We ran r2SCAN meta-GGA on GeInO₆Sb in P4₂nm (for T = 600 K) and found that its lattice thermal conductivity is 8.7 W/(m K), its isotopically pure lattice thermal conductivity is 8.7 W/(m K), its lattice thermal conductivity in 100 nm grains is 6.3 W/(m K), its lattice thermal diffusivity is 2.6 mm²/s, its isochoric heat capacity is 3.38 MJ/(m³ K) and its heat capacity weighted anharmonic linewidth percent of frequency is 2.6. When GeHgTe in P3m1 (for T = 300 K) is calculated with r2SCAN+rVV10 (remark: metallic, and in good metals electrons carry most of the heat; the lattice part leaves out scattering by electrons, so may be too high), the lattice thermal conductivity (a) is 1.1 W/(m K), the lattice thermal conductivity (b) is 1.1 W/(m K) and the lattice thermal conductivity (c) is 0.80 W/(m K). When Ba3Cr2WO9 in P63/mmc (at 300 K) is calculated with r2SCAN+U, the lattice thermal conductivity is 6.5 W/(m K), the isotopically pure lattice thermal conductivity is 6.6 W/(m K), the lattice thermal conductivity in 100 nm grains is 4.0 W/(m K), the lattice thermal diffusivity is 2.6 mm²/s, the isochoric heat capacity is 2.48 MJ/(m³ K) and the heat capacity weighted anharmonic linewidth percent of frequency is 1.2. When MnNiO₆Ti₂ in R3 (for T = 300 K) is calculated with r2SCAN+U, the lattice thermal conductivity is 9.0 W/(m K), the isotopically pure lattice thermal conductivity is 9.0 W/(m K), the lattice thermal conductivity in 100 nm grains is 5.4 W/(m K), the lattice thermal diffusivity is 3.0 mm²/s, the isochoric heat capacity is 3.00 MJ/(m³ K) and the heat capacity weighted anharmonic linewidth percent of frequency is 2.3. We ran r2SCAN meta-GGA on rocksalt magnesium sulfide (for T = 600 K) and found that its lattice thermal conductivity is 7.1 W/(m K), its isotopically pure lattice thermal conductivity is 7.2 W/(m K), its lattice thermal conductivity in 100 nm grains is 5.4 W/(m K), its lattice thermal diffusivity is 3.1 mm²/s, its isochoric heat capacity is 2.29 MJ/(m³ K) and its heat capacity weighted anharmonic linewidth percent of frequency is 3.8. When BLa₃O₉Te in P6₃ (for T = 600 K) is calculated with r2SCAN meta-GGA, the lattice thermal conductivity (a) is 1.4 W/(m K), the lattice thermal conductivity (b) is 1.4 W/(m K) and the lattice thermal conductivity (c) is 1.8 W/(m K). We ran r2SCAN+rVV10 on CsErS₄Si in P2₁2₁2₁ (for T = 300 K) and found that its lattice thermal conductivity is 1.0 W/(m K), its isotopically pure lattice thermal conductivity is 1.0 W/(m K), its lattice thermal conductivity in 100 nm grains is 0.85 W/(m K), its lattice thermal diffusivity is 0.72 mm²/s, its isochoric heat capacity is 1.41 MJ/(m³ K) and its heat capacity weighted anharmonic linewidth percent of frequency is 2.2. When chalcopyrite silver gallium selenide (for T = 300 K) is calculated with r2SCAN+rVV10, the lattice thermal conductivity is 0.67 W/(m K), the isotopically pure lattice thermal conductivity is 0.68 W/(m K), the lattice thermal conductivity in 100 nm grains is 0.61 W/(m K), the lattice thermal diffusivity is 0.42 mm²/s, the isochoric heat capacity is 1.61 MJ/(m³ K) and the heat capacity weighted anharmonic linewidth percent of frequency is 5.7. Experimentally, it has a thermal conductivity of 1.2 W/(m K) (295 K). We ran r2SCAN meta-GGA on CoH₆K₂Li in P-3m1 (for T = 300 K) and found that its lattice thermal conductivity (a) is 5.3 W/(m K), its lattice thermal conductivity (b) is 5.3 W/(m K) and its lattice thermal conductivity (c) is 12 W/(m K). We ran r2SCAN+U on NiO₁₀P₂V₂ in P2₁/c (for T = 300 K) and found that its lattice thermal conductivity is 6.0 W/(m K), its isotopically pure lattice thermal conductivity is 6.0 W/(m K), its lattice thermal conductivity in 100 nm grains is 4.0 W/(m K), its lattice thermal diffusivity is 2.5 mm²/s, its isochoric heat capacity is 2.42 MJ/(m³ K) and its heat capacity weighted anharmonic linewidth percent of frequency is 1.5. When RuPSe in P21/c (at 300 K) is calculated with r2SCAN meta-GGA, the lattice thermal conductivity (a) is 27 W/(m K), the lattice thermal conductivity (b) is 27 W/(m K) and the lattice thermal conductivity (c) is 30 W/(m K). We ran r2SCAN+rVV10 on CaLa₂Te₄ in I-42d (for T = 600 K) and found that its lattice thermal conductivity is 0.58 W/(m K), its isotopically pure lattice thermal conductivity is 0.58 W/(m K), its lattice thermal conductivity in 100 nm grains is 0.54 W/(m K), its lattice thermal diffusivity is 0.45 mm²/s, its isochoric heat capacity is 1.29 MJ/(m³ K) and its heat capacity weighted anharmonic linewidth percent of frequency is 6.0. When ordered CuGa₀.₅Al₀.₅Se₂ in I-42m (for T = 300 K) is calculated with r2SCAN meta-GGA, the lattice thermal conductivity is 7.0 W/(m K), the isotopically pure lattice thermal conductivity is 7.1 W/(m K), the lattice thermal conductivity in 100 nm grains is 3.1 W/(m K), the lattice thermal diffusivity is 3.9 mm²/s, the isochoric heat capacity is 1.78 MJ/(m³ K) and the heat capacity weighted anharmonic linewidth percent of frequency is 1.7. We ran r2SCAN+rVV10 on BaSr2Sb2 in P-3m1 (at 300 K) and found that its lattice thermal conductivity is 1.8 W/(m K), its isotopically pure lattice thermal conductivity is 1.8 W/(m K), its lattice thermal conductivity in 100 nm grains is 1.4 W/(m K), its lattice thermal diffusivity is 1.9 mm²/s, its isochoric heat capacity is 0.97 MJ/(m³ K) and its heat capacity weighted anharmonic linewidth percent of frequency is 2.2. We ran r2SCAN meta-GGA on MgZnO2 in R-3m (at 600 K) and found that its lattice thermal conductivity is 5.4 W/(m K), its isotopically pure lattice thermal conductivity is 5.5 W/(m K), its lattice thermal conductivity in 100 nm grains is 4.6 W/(m K), its lattice thermal diffusivity is 1.3 mm²/s, its isochoric heat capacity is 4.10 MJ/(m³ K) and its heat capacity weighted anharmonic linewidth percent of frequency is 6.5. When AsBa₂GaO in P2₁/m (for T = 600 K) is calculated with r2SCAN+rVV10, the lattice thermal conductivity (a) is 0.72 W/(m K), the lattice thermal conductivity (b) is 1.0 W/(m K) and the lattice thermal conductivity (c) is 0.71 W/(m K).